Calculated properties

Experiment gives AlH3 (Pnnm) a volume of 9.52 Å³/atom (293 K, diffraction).
Task: estimate the LDA result for α-alane (aluminum trihydride).
Answer: volume 7.8 Å³ per atom

Q: What does GFN1-xTB (tight binding) give for zinc-blende beryllium selenide [F-43m] ((001) biaxial strain, ε = -2.25%)?
A: The volume is 16.5 Å³ per atom.

Q: What does PBEsol give for NaK [Pm-3m]?
A: The density of states within about 0.4 eV of the Fermi level is 0.599 states/eV per atom, the shear modulus (Hill average) is 2.30 GPa, the Young's modulus (Hill average) is 6.03 GPa, the highest zone-centre vibration of the computed cell is 105.5 cm⁻¹, the energy of mixing from Na and K in the Im-3m structure is 18.88 meV/atom and the longitudinal speed of sound in a polycrystal is 2.918 km/s.

Task: estimate the LDA result for Heusler LiPd2Ge [Fm-3m].
Answer: density of states within about 0.2 eV of the Fermi level 0.436 states/eV per atom and mean Fermi velocity 7.246 10⁵ m/s

Task: estimate the vdW-DF-cx result for ScInN2 [R3m] (at 5 GPa).
Answer: volume 14.6 Å³ per atom

Experiment gives unstrained InP (sphalerite, F-43m) a band gap of 1.35 eV (at Γ).
Task: estimate the HSE06@PBE result for zinc-blende indium monophosphide [F-43m] ((111) biaxial strain, ε = +0.75%).
Answer: calculated smallest direct gap 1.228 eV

Experimentally, BAs (F-43m) has a highest zone-centre phonon of 698 cm⁻¹ (zinc blende, single crystal, 294 K, Raman spectroscopy).
Task: estimate the PBEsol result for cubic BAs [F-43m] (remark: without LO-TO splitting).
Answer: highest zone-center phonon 695 cm⁻¹

Task: estimate the HSE06@PBE result for hexagonal lanthanum oxysulphide (at 4 gigapascals).
Answer: calculated smallest direct gap 4.928 eV

When AlAs (F-43m) is measured, the bulk modulus is 74 GPa (zincblende).
Q: What does PET-OMAD-S (machine-learned potential) give for zinc-blende aluminium arsenide [F-43m]?
A: The bulk modulus is 67 GPa.

Experimentally, Li (Im-3m) has a plasma energy of 6.4 eV (Drude fit to optical data).
Q: What does PBE give for face-centered cubic elemental lithium?
A: The density of states within about 0.2 eV of the Fermi level is 0.496 states/eV per atom, the mean Fermi velocity is 7.970 10⁵ m/s, the Drude plasma energy (mean over directions) is 6.650 eV and the resistivity times mean free path, ρλ (mean over directions) is 9.381 10⁻¹⁶ Ω m².

Q: What does PBEsol give for ZnHg2Te3 [P3m1]?
A: The elastic constant C44 is 14.73 GPa, the Poisson's ratio (Hill average) is 0.336, the longitudinal speed of sound in a polycrystal is 2.998 km/s, the transverse speed of sound in a polycrystal is 1.490 km/s and the elastic Debye temperature is 156.3 K.

As measured, MgGeO3 (R-3) has a longitudinal speed of sound of 7.97 km/s (ilmenite structure, polycrystal) and a transverse speed of sound of 4.21 km/s (ilmenite structure, polycrystal).
Task: estimate the PET-OMAD-S (machine-learned potential) result for ilmenite-type magnesium metagermanate [R-3].
Answer: elastic constant C44 81.61 GPa, highest zone-centre vibration of the computed cell 682.4 cm⁻¹, Poisson's ratio (Hill average) 0.269, longitudinal speed of sound in a polycrystal 7.817 km/s, transverse speed of sound in a polycrystal 4.395 km/s and elastic Debye temperature 680.6 K

Experiment gives PtGa2 (Fm-3m) a volume of 17.21 Å³/atom (diffraction).
Q: What does r2SCAN give for fluorite-type PtGa2 [Fm-3m]?
A: The volume is 17.4 Å³ per atom.

Q: What does PBEsol give for NaK7S4 [P-43m]?
A: The shear modulus (Hill average) is 9.45 GPa, the Young's modulus (Hill average) is 24.64 GPa, the highest zone-centre vibration of the computed cell is 195.9 cm⁻¹, the energy of mixing from Na2S and K2S in the Fm-3m structure is 17.55 meV/atom, the Poisson's ratio (Hill average) is 0.304 and the longitudinal speed of sound in a polycrystal is 4.257 km/s.

Task: estimate the PET-OMAD-S (machine-learned potential) result for ScCaGeH [P-6m2] (remark: without LO-TO splitting).
Answer: highest zone-center phonon 1108 cm⁻¹

Experimentally, unstrained CaO (Fm-3m) has a band gap of 6.9 eV (direct, optical).
Task: estimate the HSE06 result for rock-salt burnt lime ((001) in-plane biaxial strain of +3.6%, no out-of-plane cell relaxation).
Answer: calculated band gap 5.10 eV